Calculated properties

[HSE] tetragonal Ca2RhIn8 (P4/mmm, no. 123), point defect v_Ca⁰, simulation box of 33 atoms: DOS within ~0.4 eV of EF = 0.347 states/eV per atom
[MACE-MPA-0 (machine-learned potential)] trigonal Rb4Al3InBi4H4 (P3m1, no. 156): θD from elastic constants = 147.6 K
[HSE] monoclinic MgCd2Zn5O8 (Pm, no. 6): theoretical energy gap = 2.05 eV
[r²SCAN] rhombohedral Sc2GeSe (R-3m, no. 166), point defect v_Se⁰, pure-element reservoirs, 28-atom supercell: formation enthalpy = 4.69 eV
[r²SCAN] orthorhombic Pt5Cu6Zn (Immm, no. 71), (001) surface plane, 5.7 Å slab: theoretical energy gap = 0.00 eV
[GGA-PBEsol] BaPdAgSb2 (Cmme), Sn substituting for Sb (4-fold site), 1 in 12: substitution energy = 0.08 eV
[WC] Fe3CoNi, (11-20) slab, thickness of about 7 Å, with substitution of the outermost Fe by Ru: DOS within ~0.2 eV of EF = 1.518 states/eV per atom, spin polarization P close to the Fermi level = -9.08 %, maximum spin magnetic moment on a single atom = 2.395 μ_B
[HSE] orthorhombic Cu2GeS2Se (Imm2, no. 44), (010) surface plane, 16.8 Å slab (remark: doubtful: it includes the strain energy of another functional's geometry): E_surf = 0.30 J/m^2
[GGA-PBEsol] GaAs (P42/mnm), (100) surface, 10.4 Å film: E_surf = 0.44 J/m^2 [measured: GaAs (F-43m): surface energy = 0.87 J/m² ((110) face, fracture energy, fracture experiments)]
[PET-OMAD-S (machine-learned potential)] kotulskite (PdTe) (P6_3/mmc, no. 194): average volume per atom = 21.1 Å³/atom [measured: volume = 21.17 Å³/atom (diffraction)]
[HSE] orthorhombic GeO2 (Ima2, no. 46), point defect B_Ge, sublattice concentration 1/12: theoretical largest Eg near the Fermi energy = 2.770 eV, theoretical HOMO-LUMO gap = 2.770 eV, total magnetic moment per cell = 1 μ_B, maximum spin magnetic moment on a single atom = 0.435 μ_B [measured: undoped GeO2 (amorphous): optical gap = 5.6 eV (absorption edge, fused glass)]
[WC] Nb2CN (P3m1), (11-20) surface, 7.7 Å film: DOS within ~0.2 eV of EF = 0.477 states/eV per atom
[r2SCAN+D3(BJ)] Zr2Al2Si2C5 (R-3m), Ge substituting for C (4-fold site), 1 in 15: DOS within ~0.4 eV of EF = 0.170 states/eV per atom
[optB86b-vdW] BiSbAs2 (R3m), Te substituting for As (next to 3 Sb), 1 in 14: DOS within ~0.4 eV of EF = 0.279 states/eV per atom
[MACE-MPA-0 (machine-learned potential)] zinc-blende Si0.5Ge0.5, point defect Se_Ge, sublattice concentration 1/27: substitution energy = 0.61 eV
[LDA+U] orthorhombic BaCrO4 (Cmcm, no. 63) (remark: doubtful): orientationally averaged effective hole mass (harmonic average) = 7.090 m₀